Calculated properties

* ordered Cd₀.₂Zn₀.₈S in P3m1: hybrid DFT (HSE06) computed minimum direct band gap 2.57 eV; vs measured: Cd0.2Zn0.8S (alloy, F-43m): band gap = 3.25 eV (film, 190 nm, optical absorption)
* NbSe₄Tl₃ in I4̄3m: hybrid DFT (HSE06) HSE06 birefringence at 193 nm 0.000, refractive index n at 193 nm from the HSE06 band structure 1.65
* Hf₂Mn₃Ni in R3̄m, j: 1.15, double counting: fixed, bands: r2scan, kelvin: 600, wavelength: 5000: r2SCAN+DMFT at 600 K with J = 1.15 eV and a fixed double counting energy gap of the paramagnetic phase in the DMFT optical-response calculation 0.0 eV, DMFT reflectance at 5000 nm 82 %, absorption coefficient at a wavelength of 5000 nm from dynamical mean-field theory 25.6 per μm, conductivity spectral weight from 0 to 0.5 eV in DMFT, normalised to its band-theory value 81 %, DMFT-calculated solar-weighted absorptance of the optically smooth metal 37.7 %, visible light transmittance of a 10 nm metal film (DMFT) 21 %
* C38-type manganese aluminum germanide: r2SCAN+rVV10 volume 14.7 Å3/atom; vs measured: volume = 15.15 Å³/atom (diffraction)